DFT results

At the r²SCAN0 level, tetragonal LMP (LiMnPO4) (space group P-42c, No. 112) shows a total magnetic moment per atom of 0.71 μB/atom. According to DFT-PBEsol, tetragonal CdMn4P4S (space group I4/mmm, No. 139) has a total magnetic moment per atom of 1.18 μB/atom. According to MS2, a freestanding sheet of cupric bromide (CuBr2) has a total magnetic moment per atom of 0.33 μB/atom. According to SCAN, CoPtMnNi (space group P4mm) has a total magnetic moment per atom of 1.67 μB/atom. According to DFT-PBE, monoclinic Ag2Co2MgMn (space group P21/m, No. 11) (under uniaxial strain of -2.25% in the [001] direction) has a total magnetic moment per atom of 0.90 μB/atom. At the DFT-PBEsol level, monoclinic CdCo3O4 (space group Pm, No. 6) (remark: not the ground state) shows a total magnetic moment per atom of 1.10 μB/atom. At the DFT (LDA) level, L12-ordered Fe3Pt shows a total magnetic moment per atom of 0.00 μB/atom. In experiments on Fe3Pt (Pm-3m), the saturation moment per atom is 2.2 μB (Cu3Au (L1_2) type, ordered, extrapolated to 0 K, magnetization). According to DFT-PBE, hexagonal AgIr (space group P-6m2, No. 187) (using the CoAg cell parameters) has a total magnetic moment per atom of 0.00 μB/atom. According to DFT-PBEsol, rhombohedral Mn3RuTe8 (space group R-3, No. 148) has a total magnetic moment per atom of 0.28 μB/atom. At the DFT-r2SCAN level, orthorhombic BaCo2Ge2O7 (space group Cmcm, No. 63) shows a total magnetic moment per atom of 0.00 μB/atom. At the vdW-DF-cx level, triclinic CuF8Na4Pd (space group P-1, No. 2) (+1.6% biaxial strain in (100), no Poisson relaxation) shows a total magnetic moment per atom of 0.07 μB/atom. At the WC level, cubic nickel (Ni) (space group Fm-3m, No. 225) shows a total magnetic moment per atom of 0.63 μB/atom. Experiment gives it a saturation moment per atom of 0.6 μB (bulk value). At the DFT-PBE level, tetragonal CeRu2Si2 (space group I4/mmm, No. 139) shows a total magnetic moment per atom of 0.09 μB/atom. According to DFT-r2SCAN, rhombohedral BiInMn2O6 (space group R3, No. 146) has a total magnetic moment per atom of 0.80 μB/atom. According to DFT-HSE06, tetragonal manganese(II) sulfide (MnS) (space group I-4m2, No. 119) (under biaxial strain of +1% in the (001) plane) has a total magnetic moment per atom of 0.00 μB/atom. According to DFT-r2SCAN, orthorhombic CoFe2Mn (space group Imm2, No. 44) has a total magnetic moment per atom of 2.57 μB/atom. According to DFT-r2SCAN, tetragonal FeLa2O6Sc (space group P4/mmm, No. 123) (at 10 GPa) has a total magnetic moment per atom of 0.27 μB/atom. According to DFT (LDA), tetragonal vanadium(II) fluoride (VF2) (space group P42/mnm, No. 136) (under biaxial strain of +1% in the (001) plane) has a total magnetic moment per atom of 1.00 μB/atom. At the AM05 level, cubic AgGeMnNi (space group F-43m, No. 216) shows a total magnetic moment per atom of 1.00 μB/atom. According to PBE+U, orthorhombic CoO3RbTl2 (space group Pmmn, No. 59) has a total magnetic moment per atom of 0.00 μB/atom. At the DFT-PBE level, rhombohedral CuFe (space group R-3m, No. 166) shows a total magnetic moment per atom of 1.18 μB/atom. Measurements on CuFe (alloy, Fm-3m) find a saturation moment per atom of 1.162 μB (0 K, saturation magnetization). According to PBE+U, rhombohedral AlBiFe2O6 (space group R3, No. 146) (using the TiBiFe2O6 cell parameters) has a total magnetic moment per atom of 1.00 μB/atom. At the WC level, a freestanding sheet of O4TiV (uniaxial strain of +1.5% in the sheet plane, transverse to the shortest primitive vector) shows a total magnetic moment per atom of 0.17 μB/atom. According to PBE+U, hexagonal Be3F9NiTl (space group P-6c2, No. 188) has a total magnetic moment per atom of 0.14 μB/atom. According to DFT-r2SCAN, Sr3HfMn2O9 (space group P4mm) (-2.25% biaxial strain in the (001) plane, other dimensions held) has a total magnetic moment per atom of 0.00 μB/atom. At the DFT-PBE level, orthorhombic NbO4V (space group Cmmm, No. 65) (under uniaxial strain of -4.5% in the [100] direction) shows a total magnetic moment per atom of 0.32 μB/atom. According to DFT-PBE, full-Heusler MnRh2Sn has a total magnetic moment per atom of 1.18 μB/atom. In experiments on it, the saturation moment per atom is 0.775 μB (Heusler, 5 K). According to DFT (LDA), MgFeO2 (space group R-3m) (+1% uniaxial strain along [1-100]) has a total magnetic moment per atom of 1.00 μB/atom. According to DFT-PBEsol, rhombohedral AlBi2FeO6 (space group R3, No. 146) (+2.25% [0001] uniaxial strain, lateral dimensions fixed) (remark: not the ground state) has a total magnetic moment per atom of 0.50 μB/atom. According to WC, cubic iron (Fe) (space group Im-3m, No. 229) has a total magnetic moment per atom of 2.02 μB/atom. Experimentally, it has a saturation moment per atom of 2.2 μB (bcc). At the DFT-r2SCAN level, Sr2FeTaO6 (space group P4/mmm) (+1% uniaxial strain along [100]) shows a total magnetic moment per atom of 0.47 μB/atom. According to PW91, cubic Ag2TmY (space group Fm-3m, No. 225) (under biaxial strain of +0.75% in the (111) plane) has a total magnetic moment per atom of 0.32 μB/atom.